DFT results

In$_{2}$SbBi (space group I-42d) by DFT (PBEsol) -> ΔE$_{f}$ 0.0 eV atom⁻¹
tetragonal scheelite bismuth orthovanadate, biaxial ε$_{∥}$ = -3%, (110) plane by r2SCAN meta-GGA (remark: without LO-TO splitting) -> top zone-centre optical mode 839 cm-1; vs expt.: unstrained BiVO4 (C2/c): highest zone-centre phonon 831 cm⁻¹ (295 K, Raman scattering)
In$_{3}$Al$_{2}$As$_{4}$Sb (space group R3m) by r²SCAN+SOC -> calculated band gap E$_{g}$ 0.0 eV
PbCd$_{5}$Te$_{2}$S$_{4}$ (space group P1) by PBE0 (remark: doubtful: it includes the strain energy of another functional's geometry) -> enthalpy of mixing ΔH$_{mix}$ from the R3 end members PbCd$_{5}$S$_{6}$ and PbCd$_{5}$Te$_{6}$ 9.165 meV per atom
orthorhombic calcium metagermanate perovskite by DFT (PBEsol) -> lowest zone-center optical phonon frequency (negative if imaginary) 141.5 cm-1, average high-frequency dielectric constant 4.556, long-wavelength refractive index n$_{∞}$ averaged over polarisation directions 2.135
hafnium ruthenium arsenide HfRu$_{2}$As$_{2}$ (space group I4/mmm) by r2SCAN meta-GGA (remark: without LO-TO splitting) -> top zone-centre optical mode 345 cm-1
Ti4Fe (space group I4/m) by MACE-MPA-0 (machine-learned potential) -> G$_{VRH}$ 35.67 GPa, VRH Young's modulus 98.17 GPa, c$_{11}$ 200.6 GPa, c$_{12}$ 105.2 GPa, c$_{13}$ 93.21 GPa, c$_{33}$ 204.8 GPa
Mg-Zr-Li compound Mg$_{2}$ZrLi (space group P4/mmm) by DFT (PBEsol) -> (ρλ)_avg over directions 11.65 10⁻¹⁶ Ω m², ρλ figure of merit for basal-plane transport 9.610 10⁻¹⁶ Ω m², bulk resistivity × MFP, c direction 20.26 10⁻¹⁶ Ω m², Poisson's ratio (Voigt–Reuss–Hill average) 0.267, polycrystalline longitudinal elastic wave velocity v$_{l}$ 4.745 km s⁻¹, S-wave velocity of the polycrystalline material 2.675 km s⁻¹
Sc-Pt-Zn compound ScPt$_{2}$Zn$_{3}$ (space group P6/mmm) by PET-MAD-S 1.6 (machine-learned potential) (remark: without LO-TO splitting) -> top zone-centre optical mode 297 cm-1
Ti2NbV3N6 (space group R3) by r2SCAN meta-GGA -> cell volume per atom 9 Å³ per atom
titanium palladium nickel silicide TiPdNiSi (space group F-43m) by DFT (PBEsol) -> ΔE$_{f}$ -0.6 eV atom⁻¹
YLu$_{2}$F$_{3}$Br$_{6}$ (space group C2/m), uniaxial ε_[001] = +1%, ε$_{⊥}$ = 0 by rVV10 -> total energy per atom referenced to zero strain 0.485 meV per atom, uniaxial tensile stress (negative in compression) 0.559 GPa
BaMg2AgZn (space group I4mm) by DFT (PBEsol) -> ΔE$_{f}$ -0.2 eV atom⁻¹
Ti2PtS3Se3 (space group P3m1) by r²SCAN+D3(BJ) -> ρ$_{calc}$ 5.579 g/cm³, mean nearest-neighbor separation 2.452 Å, lattice parameter a 3.528 Å, mean Ti-site bond distance (CN = 6) 2.495 Å
magnesium cadmium sulfide MgCd$_{3}$S$_{4}$ (space group P-43m), biaxial ε$_{∥}$ = -2.4%, (001) plane by DD-PBE0 -> calculated band gap E$_{g}$ 3.0 eV
BeMgSi$_{2}$As$_{4}$ (space group I-42m) by HSE06 hybrid DFT -> ΔE$_{f}$ -0.3 eV atom⁻¹
Ti5MoAl2C4 (space group P-3m1) by r2SCAN meta-GGA -> resistivity ρ at 300 K 36 micro-ohm cm
silver yttrium telluride AgYTe$_{2}$ (space group R3m) by rVV10 -> lowest zone-center optical phonon frequency (negative if imaginary) 22.92 cm-1
Al$_{3}$BP$_{3}$N (space group Pmm2) by r2SCAN meta-GGA -> ρ$_{calc}$ 2.648 g/cm³, mean nearest-neighbor separation 2.130 Å, lattice parameter a 3.501 Å, lattice parameter b 3.530 Å, unit-cell parameter c 20.17 Å, mean N-site bond distance (CN = 4) 1.967 Å
Sc2In3Ga3N8 (space group P3m1) by Hartree-Fock -> cell volume per atom 14 Å³ per atom
Mg-Zr-Zn-Sn compound MgZrZnSn (space group Pmmm) by r2SCAN meta-GGA -> ΔE$_{f}$ -0.3 eV atom⁻¹
calcium oxide CaO$_{3}$ (space group Aea2) by optB88-vdW -> calculated band gap E$_{g}$ 2.1 eV
Mo-Cr-Fe compound Mo$_{2}$Cr$_{3}$Fe (space group R-3m), uniaxially strained by +3% along [11-20] by r2SCAN meta-GGA (remark: without LO-TO splitting) -> top zone-centre optical mode 367 cm-1
W$_{3}$MoSi$_{2}$C$_{6}$ (space group P3m1) by r2SCAN meta-GGA -> ΔE$_{f}$ 0.3 eV atom⁻¹
Ta-Ni-Al compound TaNiAl (space group Imma) by r2SCAN meta-GGA -> electronic density of states near the Fermi level (within about 0.2 eV) 0.791 states/eV per atom
Ti$_{2}$Pt$_{2}$Au$_{2}$InAl (space group P-4m2), using the Ti$_{2}$Pt$_{2}$Cu$_{2}$InAl cell parameters by DFT-LDA -> electronic density of states near the Fermi level (within about 0.2 eV) 0.587 states/eV per atom
Al$_{5}$As$_{3}$Sb$_{2}$ (space group I-4m2) by r2SCAN meta-GGA -> ρ$_{calc}$ 3.947 g/cm³, mean nearest-neighbor separation 2.533 Å, lattice parameter a 4.161 Å, unit-cell parameter c 29.31 Å, mean Al-site bond distance (CN = 4) 2.547 Å
W-Ga compound W$_{3}$Ga (space group Pm-3n) by DFT-LDA -> ΔE$_{f}$ 0.0 eV atom⁻¹
Ti-Hf-Zr compound TiHfZr$_{2}$ (space group Cmmm) by optB86b-vdW -> ΔE$_{f}$ 0.1 eV atom⁻¹
NaInP2Se3S3 (space group P1) by rev-vdW-DF2 -> electron effective mass 0.34 mₑ
CaSn2Se3 (space group P-3m1) by SCAN+rVV10 -> hole eff. mass (directional harmonic avg.) 0.158 mₑ
SrBiBS4 (space group C2/m), +2.4% biaxial strain in the (100) plane by r2SCAN meta-GGA (remark: without LO-TO splitting) -> top zone-centre optical mode 891 cm-1